Computed values

DFT-PBE run on In₈CuAg₃ (C222, No. 21), [100] axis strained by -2.4%, remaining dimensions unchanged finished: computed band gap = 0.00 eV
PW91 run on WTi2VO8 (C2/m), -0.5% biaxial strain in the (010) plane finished: computed band gap = 0.00 eV
HSE06@PBE run on ordered In₀.₇₅Ga₀.₁₂₅Al₀.₁₂₅N (P3m1, No. 156), [0001] axis strained by -4.5%, remaining dimensions unchanged finished: computed band gap = 1.56 eV
DFT-HSE06 run on Bi₂SeTe₂, 2D sheet finished: computed band gap = 1.56 eV
r2SCAN+rVV10 run on ordered Mg₀.₅Zn₀.₅S₀.₅Se₀.₅ (P3m1, No. 156) finished: computed band gap = 2.33 eV
GFN1-xTB (tight binding) run on ordered Si₂.₂₅Ge₀.₇₅N₄ (P1, No. 1), under biaxial strain of -1% in the (100) plane finished: computed band gap = 4.18 eV
rSCAN run on Ga₂MnS₄ (I4̄, No. 82), spin-unpolarized finished: computed band gap = 0.00 eV [measured: Ga2MnS4 (I-4): band gap = 3.47 eV (single crystal, in the basal plane, spectroscopic ellipsometry)]
DFT-PBEsol run on Al₆Ir₂Pt (Pmmm, No. 47), +1% biaxial (001) strain at constant perpendicular cell length finished: computed band gap = 0.00 eV
WC run on rutile HfO₂ (P4₂/mnm, No. 136) finished: computed band gap = 3.83 eV [measured: HfO2 (phase not stated): band gap = 5.8 eV]
DFT-PBEsol run on Cd₃Pd (Pm3̄m, No. 221), same cell size and shape as ZrCd₃ finished: computed band gap = 0.00 eV
r2SCANh run on BaSrTi2O6 (R3m), -1% biaxial strain in the (0001) plane finished: computed band gap = 3.29 eV [measured: Ba0.5Sr0.5TiO3 (alloy, Pm-3m): optical gap = 3.96 eV (film)]
HSE06@PBE run on antifluorite Li₂Se (Fm3̄m, No. 225) finished: computed band gap = 3.78 eV
DFT-PBEsol run on ordered Cd₀.₅Zn₀.₅S (P6₃mc, No. 186), P3m1-type order, 50% pairs of dissimilar atoms finished: computed band gap = 1.24 eV
DFT (LDA) run on Sn₂ZnNi (P3̄m1, No. 164), -3% biaxial (0001) strain at constant perpendicular cell length finished: computed band gap = 0.00 eV
DFT (LDA) run on ordered In₀.₇₅Al₀.₂₅P (P4̄m2, No. 115) finished: computed band gap = 1.04 eV [measured: In0.75Al0.25P (alloy, P63mc): band gap = 2.05 eV (nanostructure, 300 K, cathodoluminescence)]
GW (G0W0@PBE) run on In2GaAlO6 (P-6m2) finished: computed band gap = 3.10 eV
LDA (VWN) run on HfS3 (P21/m) finished: computed band gap = 0.84 eV [measured: band gap = 2.45 eV (monoclinic P2_1/m, single crystal, UV-VIS absorption)]
PBE+D3 run on TeSiO4 (Cmmm) finished: computed band gap = 0.34 eV
SCAN run on ordered Ta₀.₅Nb₀.₅WSe₄ (Pmm2, No. 25), under biaxial strain of -3.6% in the (010) plane finished: computed band gap = 0.00 eV
DFT-PBEsol run on ordered Hf₀.₅Zr₀.₅N (P6̄m2, No. 187), +3% biaxial (0001) strain at constant perpendicular cell length finished: computed band gap = 0.00 eV
DFT-PBEsol run on ordered ZnS₀.₅Se₀.₅ (Cm, No. 8) finished: computed band gap = 1.54 eV
r2SCAN+rVV10 run on ReVS₂Te₂ (P6̄m2, No. 187), under biaxial strain of -0.75% in the (0001) plane finished: computed band gap = 0.00 eV
DFT-HSE06 run on ordered Sn₀.₂₅Ge₀.₁₂₅Si₀.₆₂₅ (Cm, No. 8) (remark: doubtful: the step to a band edge, which was taken from another method's bands, may not hold here) finished: computed band gap = 0.17 eV
DFT-PBE run on ZnGaInO₄ (R3m, No. 160), under biaxial strain of -1% in the (0001) plane finished: computed band gap = 1.09 eV [measured: unstrained ZnGaInO4 (R-3m): band gap = 3.27 eV (powder, optical gap)]